Simulation summary

| Crystal | Symmetry | Case | Theory | Remark | Result | measured |
|---|---|---|---|---|---|---|
| Ir2O2F3 | C2/c | - | vdW-DF3-opt2 | - | density of states within about 0.4 eV of the Fermi energy 0.420 states/eV per atom | - |
| Zr2WTiTe8 | C2/m | - | r2SCAN+rVV10 | - | lattice constant a 13.51 Å; unit-cell edge length b 7.638 Å; c 6.592 Å; calculated density 7.006 g cm⁻³; nearest-neighbor distance averaged over all atoms 2.795 Å; conventional unit-cell parameter β 90.23 deg | - |
| Ca8AuBi5 | I-4 | neutral Ca vacancy (site 1 of 2), 28-atom supercell | DFT-HSE06 | - | calculated width of the largest electronic gap close to EF 0.250 eV; calculated energy gap between occupied and unoccupied states 0.000 eV | - |
| MoVS4 | - | neutral S vacancy (next to 1 Mo and 2 V) in a sheet, 36-atom supercell | DFT-r2SCAN | - | E_vac − EF 5.85 eV | - |
| Ni4AuS8 | F-43m | neutral Au-on-Ni antisite defect, 26-atom supercell | PBEsol+DMFT | - | maximum long-time d-shell magnetic moment in the paramagnetic phase 0.165 μ_B; largest instantaneous d-shell magnetic moment 1.127 μ_B | - |
| LiCl | P42/mnm | (101) surface, 10.1 Å film | DFT-HSE06 | - | calculated Eg^dir 6.954 eV | bulk LiCl (Fm-3m): band gap 9.4 eV |
| Ag5Al2(10-11) surface | R-3m | 7.5 Å slab | vdW-DF-C09 | - | calculated band gap 0.00 eV | - |
| Cu3AgMo2Te8 | F222 | - | r2SCAN+rVV10 | - | ΔH_mix relative to Cu2MoTe4 (P-42m) and Ag2MoTe4 (P-42m) 1.010 meV atom⁻¹ | - |
| C15 TaCr2 | - | Nb at the Cr position, substituted fraction x = 1/16 | DFT-r2SCAN | - | energy of substitution 0.46 eV | - |
| ordered Mg0.5Zn0.5O | P-42_1m | neutral O vacancy (next to 1 Mg and 3 Zn), vs. pure elements, 32 atoms/cell | DFT-PBEsol | - | formation energy 4.27 eV | - |
| SnGe4 | C2/m | In substituting for Sn, 1 in 6 | rSCAN | doubtful: it includes the strain energy of another functional's geometry | energy of substitution -0.18 eV | - |
| PtPbBi6I12 | R-3 | Te at the I position (3-fold site), substituted fraction x = 1/24 | DFT (LDA) | doubtful: it includes the strain energy of another functional's geometry | energy of substitution 1.16 eV | - |